Calculated properties

Calculations on Nb4Ta3Mo2 (P-3m1) with HSE06 yield an atomic volume of 17.3 Å³ per atom. With Tersoff (force field), we obtain for SiO2 (Fd-3m) an atomic volume of 18.2 Å³ per atom. Experiment gives SiO2 (Fd-3m) a volume of 15.04 Å³/atom (diffraction). With SCAN+rVV10, we obtain for Ga₄MgSr (P6/mmm) an atomic volume of 21.0 Å³ per atom. With r2SCAN+rVV10, we obtain for Ba2FeZnN (P4/mmm) (remark: not the ground state; doubtful) an atomic volume of 23.3 Å³ per atom. Calculations on ordered InAs₀.₈₇₅Sb₀.₁₂₅ (P-4m2) (+2.4% equibiaxial strain in (001)) with PBEsol yield an atomic volume of 29.5 Å³ per atom. With HSE06+D3, we obtain for CH₄N₂Se (P4/nmm) (at 1 gigapascals) an atomic volume of 11.6 Å³ per atom. With PBEsol, we obtain for Al₄Co₂NbTa (P-4m2) an atomic volume of 14.4 Å³ per atom. With r2SCAN+rVV10, we obtain for molybdenum(VI) oxide (MoO₃) (Cmcm) (-1.6% equibiaxial strain in (100)) an atomic volume of 11.9 Å³ per atom. Experiment gives unstrained MoO3 (Pnma) a volume of 12.68 Å³/atom (293 K, diffraction). With HSE06, we obtain for TiK₂N₂ (P-3m1) an atomic volume of 18.5 Å³ per atom. With r²SCAN, we obtain for Sn₂PbCaO₆ (Pmm2) an atomic volume of 13.5 Å³ per atom. With optB86b-vdW, we obtain for InHf₃ (P6₃/mmc) an atomic volume of 21.3 Å³ per atom. With PBEsol, we obtain for chalcopyrite zinc germanium arsenide an atomic volume of 22.4 Å³ per atom. Experimentally, it has a volume of 22.40 Å³/atom (diffraction). With EAM (force field), we obtain for body-centered cubic platinum an atomic volume of 15.7 Å³ per atom. Experimentally, Pt (Fm-3m) has a volume of 15.09 Å³/atom (diffraction). Calculations on Ba5Ga5Sn (P-6m2) with PET-OMAD-S (machine-learned potential) yield an atomic volume of 29.9 Å³ per atom. With HISS, we obtain for Al₂Fe₃Si₄ (Cmcm) an atomic volume of 11.8 Å³ per atom. Experiment gives it a volume of 12.81 Å³/atom (293 K, diffraction). Calculations on Ga₃Rh₂Ru (P4/mmm) with optPBE-vdW yield an atomic volume of 14.0 Å³ per atom.